Calculations on KBaFe2O6 in R-3m with r2SCAN+U yield an energy gain of the FM state over the most stable alternative spin configuration of -28 meV per magnetic atom.

Calculations on Tm5Pd2Bi in I4/mcm with r2SCAN yield a formation enthalpy of -0.78 eV per atom.

With r2SCAN+rVV10, we obtain for TiNb2SnH2 in Ama2, no. 40 a formation enthalpy of -0.40 eV per atom.

Experimentally, ZnTe (F-43m) has a band gap of 2.39 eV (2 K). Calculations on zinc telluride (ZnTe) with HSE06 yield a calculated band-gap energy of 2.15 eV.